Formula  Symmetry  Method  Result  measured
BaHf$_2$Mg$_2$O$_7$  I4/mmm, tetragonal  r2SCAN shifted to the HSE06 gap  long-wavelength refractive index 1.92; high-frequency relative permittivity 3.70; 589 nm refractive index 1.95; zero-frequency electronic birefringence Δn(0) 0.016; double refraction for 589 nm light 0.019; V-number 46  -
Ni$_5$Zr  P6/mmm, hexagonal  r²SCAN  magnetization M 0.26 Bohr magnetons per atom  -
Au$_4$Ba$_2$Ge$_5$  Fmmm, orthorhombic  r²SCAN  nearest-neighbour bond length d(Au–Ge) 2.57 angstrom; nearest-neighbour bond length d(Ba–Au) 3.51 angstrom  -
AgHfRbSSeTe  P2$_1$/m, monoclinic  r2SCAN+rVV10  occupation n_4p per Rb atom 6.0; occupied Rb 4p band centre relative to E$_F$ -12.11 eV; occupation n_4d per Ag atom 9.8; occupied Ag 4d band centre relative to E$_F$ -5.08 eV; occupation n_5d per Hf atom 2.7; occupation n_5s per Te atom 1.8  -
BaS$_2$Sr  P4/nmm, tetragonal  r2SCAN+rVV10  heat of formation -2.44 eV atom⁻¹  -
LaCoNiAs2  P4/nmm  r²SCAN  spectral position of the reflectivity minimum 640 nm; reflectance at the dip 43 %  -
Na2Ag2HfTe4  C2/m  r2SCAN+rVV10  450 nm reflectance 30 %; 550 nm reflectance 38 %; 633 nm reflectance 38 %; 650 nm reflectance 38 %  -
Se  Cc  r2SCAN+rVV10  energy spacing of the two uppermost valence bands 0.00 eV  -
B$_2$GeMg$_2$Rh$_5$  P4/mbm, tetragonal  r²SCAN  volume 12.7 Å^3/atom  volume = 12.61 Å³/atom (diffraction)
Sc8GeAs3Se4  R-3m  r²SCAN  worst-axis resistivity scaling figure of merit ρ$_0$ × λ 19.7 ×10⁻¹⁶ Ω m²  -
Ca$_2$NiRh  R3m, rhombohedral  r2SCAN+rVV10  interband imaginary permittivity ε″ at 3 eV 9.2; interband imaginary permittivity ε″ at 5 eV 3.3  -
Al$_4$PtSr  Cmcm, orthorhombic  r²SCAN  interband imaginary permittivity ε″ at 0.5 eV 57; interband imaginary permittivity ε″ at 0.75 eV 51; interband imaginary permittivity ε″ at 1 eV 40; interband imaginary permittivity ε″ at 1.25 eV 33; interband imaginary permittivity ε″ at 1.5 eV 27; interband imaginary permittivity ε″ at 2 eV 18  -